Calculations on palladium ditelluride (Pa3̄) (under an applied pressure of 1 GPa) with DFT-PBEsol yield a volume of 24 Å³/atom. In experiments on PdTe2 (P-3m1) at ambient pressure, the volume is 23.90 Å³/atom (113 K, diffraction).
Calculations on MgZn₂O₃ (Cm) (-1.6% (001) biaxial strain) with DFT (LDA) yield a volume of 11 Å³/atom.
Calculations on HfTa₂W₂C₅ (Imm2) (under uniaxial strain of +2.4% in the [010] direction) with SevenNet-l3i5 (machine-learned potential) yield a volume of 11 Å³/atom.
Calculations on Ag₃Cu₃Al₂ (R3̄m) with EAM (force field) yield a volume of 15 Å³/atom.
Calculations on NaFeHf₂O₆ (I4̄2m) with DFT-PBEsol (remark: not the ground state) yield a volume of 12 Å³/atom.
Calculations on cubic strontium titanate (under uniaxial strain of +2% in the [001] direction) with r2SCAN+D3(BJ) yield a volume of 12 Å³/atom. As measured, unstrained SrTiO3 (Pm-3m) has a volume of 11.91 Å³/atom (diffraction).
With DFT (LDA), we obtain for B3 beryllium sulfide (under uniaxial strain of -1.5% in the [001] direction) a volume of 14 Å³/atom.
With DFT-PBE, we obtain for TbCoGa5 (P4/mmm) (+2.4% biaxial strain in the (100) plane) a volume of 18 Å³/atom.